Simulation summary

When tetragonal intermetallic CrMoNi8 (P4/m) is calculated with HSE06, the volume per atom is 10.8 Å3/atom.
We ran r2SCAN on rhombohedral In7P2As2Sb3 (R3m) and found that its heat of formation is -0.28 eV atom⁻¹.
When tetragonal Y2CuZnAs2O2 (P-4m2) is calculated with PBEsol, the C33 is 99.90 GPa, the C44 is 35.54 GPa, the Poisson's ratio (Voigt–Reuss–Hill average) is 0.289, the aggregate compressional wave velocity VP is 4.770 km s⁻¹, the vt (polycrystal) is 2.599 km s⁻¹ and the elastic Debye temperature θD is 340.3 K.
When rhombohedral GaAl4N2As3 (R3m) (biaxial ε∥ = -0.75%, (0001) plane) is calculated with r2SCAN+SOC, the volume per atom is 17.3 Å3/atom.
We ran r2SCAN on tetragonal gallium telluride (Ga2Te5) (I4/m) (under +3.6% shear between [001] and [110]) and found that its theoretical Eg is 1.30 eV. When Ga2Te5 (I4/m) is measured, the smallest direct gap is 1.36 eV (film, optical absorption corrected for scattering).
When cubic InP (F-43m) is calculated with r2SCAN (remark: without LO-TO splitting), the maximum zone-center phonon frequency (no LO-TO splitting) is 296 cm^-1. When it is measured, the highest zone-centre phonon is 306.9 cm⁻¹ (zinc blende (B3), confocal micro-Raman).
We ran rVV10 on Mg2PbSiP4 (I-4) and found that its effective mass of electrons is 0.36 m0.
When rhombohedral indium aluminum selenide (InAlSe3) (R3c) is calculated with LDA, the volume per atom is 22.1 Å3/atom.